DFT results

According to PBEsol, B3 magnesium monosulfide has a volume of 22.5 A^3/atom. As measured, MgS (Fm-3m) has a volume of 17.61 Å³/atom (diffraction).
According to rev-vdW-DF2, HfPtSe4 (P-3m1) ((0001) in-plane biaxial strain of -2.25%) has a volume of 22.6 A^3/atom.
According to PBEsol, CaMnO6SrTi (Pmmm) ((001) in-plane biaxial strain of -1.5%) has a volume of 10.8 A^3/atom.
At the LDA level, hafnium(III) chloride (P6_3/mcm) (under an applied pressure of 2 GPa) shows a volume of 21.6 A^3/atom.
According to LDA, MgZn3Se4 (P3m1) (+1.5% biaxial strain in the (0001) plane) has a volume of 23.0 A^3/atom.
According to PBEsol, Cs2Ge2Cl3Br3 (P-4m2) has a volume of 30.6 A^3/atom.
At the r2SCAN level, Al4CoPtRu2 (Cmmm) shows a volume of 13.1 A^3/atom.
At the PBEsol level, magnesium dioxide (R-3m) shows a volume of 10.0 A^3/atom.
According to PBE, HfN5Nb2Zr2 (R3m) ((0001) in-plane biaxial strain of +0.8%) has a volume of 11.6 A^3/atom.
At the PBE level, iron(III) phosphate (Cmcm) shows a volume of 11.3 A^3/atom. Experimentally, FePO4 (P3121) has a volume of 13.73 Å³/atom (diffraction).
At the SevenNet-0 (machine-learned potential) level, YGaAl2O6 (Pm) shows a volume of 11.7 A^3/atom.
At the PBEsol level, ZrTiSi4 (C2/m) (-0.5% biaxial strain in the (010) plane) shows a volume of 15.0 A^3/atom.
At the LDA level, BaLa2O6Ti (R32) (under an applied pressure of 8 GPa) shows a volume of 15.4 A^3/atom.
According to PBE, ZrTa2 (I4/mmm) (-3% uniaxial strain along [001]) has a volume of 19.6 A^3/atom.
According to PBE+D3(BJ), SnTe4Zr (P3m1) ((0001) in-plane biaxial strain of -0.8%) has a volume of 30.0 A^3/atom.
According to MACE-MPA-0 (machine-learned potential), hafnium(IV) silicate (P2_1) has a volume of 20.4 A^3/atom. As measured, HfSiO4 (I41/amd) has a volume of 10.73 Å³/atom (diffraction).
According to PBE, HfSnO4 (P-4m2) has a volume of 11.6 A^3/atom.
At the LDA level, O6Pb2SnZr (I4/m) (under an applied pressure of 16 GPa) shows a volume of 12.5 A^3/atom.
According to PBEsol, La2Na2O10Si3 (I4/mmm) ((001) in-plane biaxial strain of -1.6%) has a volume of 10.5 A^3/atom.
According to PET-OMAD-S (machine-learned potential), Ag6GaSb (P-6m2) has a volume of 17.5 A^3/atom.
At the PET-OMat-S (machine-learned potential) level, F6LiPt (R-3) ((0001) in-plane biaxial strain of +0.75%) shows a volume of 13.4 A^3/atom.
According to PET-OMAD-S (machine-learned potential), InN3Y2 (P-3m1) (-2% [0001] uniaxial strain) has a volume of 13.5 A^3/atom.
At the PBE+U level, Mg2GeSiO6 (R3) shows a volume of 9.6 A^3/atom.
According to PET-OMat-S+D3(BJ) (machine-learned potential), In2AlPAs2 (I-4m2) has a volume of 25.5 A^3/atom.
According to MACE-MPA-0+D3(BJ) (machine-learned potential), Bi5Sb3Se12 (Pm) has a volume of 27.7 A^3/atom.
At the rSCAN level, potassium lutetium sulfide (R-3m) shows a volume of 24.6 A^3/atom. Experiment gives it a volume of 24.61 Å³/atom (301 K, diffraction).
At the MACE-MPA-0 (machine-learned potential) level, B2In2N3P (Cm) (remark: doubtful: it relaxed to a cell whose proportions differ from the given one's by over 8%) shows a volume of 12.2 A^3/atom.
According to CHGNet 0.3.0 (machine-learned potential), Nb3ZrCN3 (Pm) (+2.4% biaxial strain in the (001) plane) has a volume of 11.6 A^3/atom.
According to PET-OMat-S (machine-learned potential), ScBi2FeO6 (R3) has a volume of 13.5 A^3/atom.
At the r2SCAN level, Ga3AsSb2 (Imm2) shows a volume of 26.7 A^3/atom.
According to GFN1-xTB (tight binding), C2Ge2PbSi3 (P3m1) (under an applied pressure of 6 GPa) has a volume of 16.3 A^3/atom.
According to MACE-MPA-0 (machine-learned potential), ordered Hf0.5Zr0.5N (C2/m) has a volume of 11.9 A^3/atom.